Calculations on neutral O_i in ordered Si0.5Sn0.5 (space group Pmm2, no. 25) (24-atom supercell) with N12 yield a theoretical occupied-unoccupied gap of 0.000 eV.

Calculations on BaTeSe2(0 0 1) (space group C2/c, no. 15) (slab thickness = 3.6 Å) with HSE12 yield a theoretical band gap of 2.26 eV.

Calculations on neutral Al_Cr in AgCr4AlS8 (space group F-43m, no. 216) (relative to the pure elements, supercell of 28 atoms) with r2SCAN+rVV10 (remark: not the ground state) yield a defect formation energy of -0.41 eV.

Calculations on TiTaWRu(1 1 0) (space group P4mm, no. 99) (slab thickness = 13.3 Å) with HSE06 (remark: doubtful: it includes the strain energy of another functional's geometry) yield a γ_surf of 3.17 J/m2.

Calculations on Hf4W2Al5Sn (space group P2/m, no. 10) (two solute atoms far from each other) with mBEEF yield a DOS within ~0.4 eV of E_F of 0.594 states/eV per atom.

Calculations on a (100) film of SrIn2Bi (about 10 Å thick (on the ordered crystal's own axes), with Al for the outermost In) with PBEsol yield a mean distance to the closest neighbouring atom of 2.945 angstrom, a vertical height h between the lowest and highest atoms of 7.906 angstrom and a nearest-neighbor distance between a substituted site and the rest of the film of 2.783 angstrom.

With r2SCAN, we obtain for the (010) surface of LiVTiSe4 (space group Cm) (3.5 Å film) a total magnetic moment per atom of 0.29 μ_B/atom.

Calculations on Ba3SrTaNbO9 (space group P3m1, no. 156) with MACE-MPA-0 (machine-learned potential) yield a highest Γ-point phonon frequency of the simulation cell of 800.2 1/cm.

With r2SCAN+D3(BJ), we obtain for TaPt2Se4STe (space group Cm, no. 8) a ρ of 8.725 g/cm^3, a mean distance to the closest neighbouring atom of 2.499 angstrom, a cell parameter a of 13.57 angstrom, a lattice parameter b of 3.614 angstrom, a c-axis lattice parameter of 8.415 angstrom and an interaxial angle β in the conventional cell of 105.0 °.

With rVV10, we obtain for a sheet of Ti2CF2 (space group P-3m1, no. 164) (3L) a DOS within ~0.2 eV of E_F of 0.387 states/eV per atom.

With optB88-vdW, we obtain for Pt4SSe6Te (space group P1, no. 1) a DOS within ~0.4 eV of E_F of 0.259 states/eV per atom.

Calculations on Co2Al3(10-11) (space group R-3m, no. 166) (slab thickness = 4.7 Å) with r2SCAN+rVV10 (remark: doubtful: it includes the strain energy of another functional's geometry) yield a γ_surf of 1.70 J/m2.

With PBEsol, we obtain for neutral N_i in Ti3In (space group Fm-3m, no. 225) (32-atom cell, Ti-rich growth conditions) a defect formation energy of -2.80 eV.

With PBEsol+U+D4, we obtain for F_O (site 2 of 3) in Na3NpO4 (space group Fmmm, no. 69) (1 out of 16) a total magnetic moment per cell of 9 Bohr magnetons and a largest local spin magnetic moment μ_spin of 2.122 Bohr magnetons.

With r2SCAN, we obtain for ordered TiTa0.5Nb1.5 (space group P-1, no. 2) a volume of 17.7 Å³/atom.

With r2SCAN+D3(BJ), we obtain for the (0 1 0) surface plane of rubidium hyperoxide (RbO2) (space group C2/c, no. 15) (slab thickness = 4.5 Å) a DOS within ~0.2 eV of E_F of 1.581 states/eV per atom.

With r2SCAN, we obtain for a neutral Ga interstitial in Ni6ZnGa8 (space group R-3) (30-atom cell) a DOS within ~0.4 eV of E_F of 0.268 states/eV per atom.

With PBEsol, we obtain for neutral Sc_Pt (14-fold site) in Mg2Sc2Pt3 (space group R-3m, no. 166) (49-atom supercell) a DOS within ~0.4 eV of E_F of 0.504 states/eV per atom.

With PBEsol, we obtain for the (10-10) surface of Nb2CrFe3 (space group P63/mmc) (4.2 Å film) a workfunction of 4.31 eV.

With PBEsol, we obtain for LaZrAs (space group P4/nmm, no. 129) (remark: without LO-TO splitting) an ω_max(Γ) of 250 1/cm.

Calculations on the (3 1 1) surface plane of metallic silver (Ag) (slab thickness = 7.3 Å) with LDA yield a theoretical band gap of 0.00 eV. In experiments on bulk Ag (Fm-3m), the band gap is 0 eV (a metal, no gap).

Calculations on the (11-20) surface of V4InC2Sb (space group P-6m2) (7.7 Å film) with HSE06 (remark: doubtful: it includes the strain energy of another functional's geometry) yield a γ_surf of 1.94 J/m2.

Calculations on Nb_Pt (11-fold site) in diplatinum silicide (Pt2Si) (space group P31m, no. 157) (1 out of 18) with PBEsol yield a cell parameter a of 6.470 angstrom, a c-axis lattice parameter of 3.643 angstrom, a mean dopant-site bond length (CN = 11) of 2.860 angstrom and a change in average atomic volume of 1.072 %.

With r2SCAN, we obtain for TaMoNiAl(1 1 0) (space group F-43m, no. 216) (slab thickness = 6.5 Å) a theoretical band gap of 0.00 eV.